Simulation summary

With HSE06, we obtain for zirconium dodecaboride (Fm-3m) a wavenumber of the lowest-lying optical phonon at the Brillouin zone centre (negative if imaginary) of 195.2 cm^-1.
With r2SCAN+rVV10, we obtain for Fe6IrSi (R-3m) a calculated E_gap of 0.00 eV.
Calculations on C14H22CuN4 (P-1) (at 0.5 GPa) with r2SCAN+D3(BJ) (remark: doubtful: two programs disagree under rVV10) yield an average electron effective mass of 4.70 m_e.
With WC, we obtain for Mg2CdHgTe4 (I-4) (+3% biaxial strain in the (001) plane) a hole effective mass (harmonic mean over directions) of 0.244 m_e.
With r2SCAN, we obtain for GaAl3SbAs3 (P3m1) (+2.4% biaxial strain in the (0001) plane) a volume of 25.4 Å3/atom.
With PBEsol, we obtain for Rb2SnH5F (I4mm) (+1.5% uniaxial strain along [100]) an average electron effective mass of 0.51 m_e.
Calculations on CuNCO (P21/m) with HSE06+D3 yield a volume of 14.5 Å3/atom.
Calculations on CuPN2 (I-42d) (+2.4% biaxial strain in the (001) plane) with HSEsol yield a calculated E_gap of 3.33 eV.
Calculations on MgZr2Mo (P4/mmm) (+0.75% uniaxial strain along [001]) with PET-MAD-S 1.6 (machine-learned potential) yield a volume of 21.2 Å3/atom.
Calculations on PbSn2HgSe4 (Imma) (Imma order with 62% unlike pairs) with r2SCAN yield a volume of 26.9 Å3/atom.
With WC, we obtain for Zn2CuGaSe4 (Pmm2) (remark: doubtful: it includes the strain energy of another functional's geometry) a total-energy difference E − E(ordered I-42m) of 35.13 meV per atom.
Calculations on NaAg2AlCl6 (R3) (+0.8% biaxial strain in the (10-10) plane) with PBEsol yield a strain energy per atom of 0.076 meV per atom and a mean in-plane normal stress in the tension-positive convention of 0.314 GPa.
Calculations on Fe2Co2Al7 (C2/m) with r2SCAN yield a ΔE_f of -0.32 eV/atom.
With N12, we obtain for Pb2SnHg2Se5 (I4mm) a calculated E_gap of 0.00 eV.
Calculations on Ir7Cd (Fm-3m) with HSE06 (remark: doubtful) yield an electronic DOS in a window of about ±0.2 eV centered on the Fermi energy of 0.538 states/eV per atom.
With rVV10, we obtain for C4H5N3O5 (P-1) (at 2 GPa) a volume of 8.7 Å3/atom. As measured, C4H5N3O5 (P-1) at ambient pressure has a volume of 9.84 Å³/atom (170 K, diffraction).
With EAM (force field), we obtain for ZrPd4Au4 (I4/mmm) an arithmetic mean of the Voigt and Reuss shear moduli of 29.01 GPa, a polycrystalline Young's modulus (Hill) of 81.81 GPa, a c11 of 209.3 GPa, a c12 of 107.0 GPa, a c13 of 140.5 GPa and a c33 of 168.1 GPa.
Calculations on TaNb3N4 (Cm) with MACE-MPA-0 (machine-learned potential) yield a volume of 11.0 Å3/atom.
With r2SCAN, we obtain for Ge7Si (Cm) (+2.25% uniaxial strain along [100]) a volume of 22.8 Å3/atom.
Calculations on KNbO3 (P4mm) (+1% biaxial strain in the (110) plane) with HSE06 yield an a of 3.964 angstrom, a c-axis length of 4.175 angstrom, a crystallographic density D_x of 4.558 g/cm3, a mean distance to the closest neighbouring atom of 2.079 angstrom, a shortest center-to-vertex distance in the Nb coordination polyhedron of 1.813 angstrom and a longest Nb–neighbour distance in the first coordination sphere of 2.361 angstrom. Experimentally, unstrained KNbO3 (Amm2) has a density of 4.59 g/cm³ (298 K). Experimentally, unstrained KNbO3 (tetragonal perovskite, P4mm) has a = 3.997 Å.
With optPBE-vdW, we obtain for MnFe3In4 (P4/mmm) a calculated E_gap of 0.00 eV.
With r2SCAN, we obtain for Sc2Ni6B (Fm-3m) a volume of 11.8 Å3/atom.
Calculations on hcp Co (P63/mmc) with LDA (remark: doubtful: it includes the strain energy of another functional's geometry) yield a total-energy difference E − E_Pm-3n of -117.6 meV per atom.
Calculations on TaMo2C2 (R-3m) with SevenNet-l3i5 (machine-learned potential) yield a c44 of 110.3 GPa, a Voigt-Reuss-Hill Poisson ratio ν_VRH of 0.343, a polycrystalline longitudinal elastic wave velocity v_l of 6.250 km/s, a polycrystalline transverse sound velocity of 3.054 km/s and a θ_D from the mean sound velocity of 443.5 K.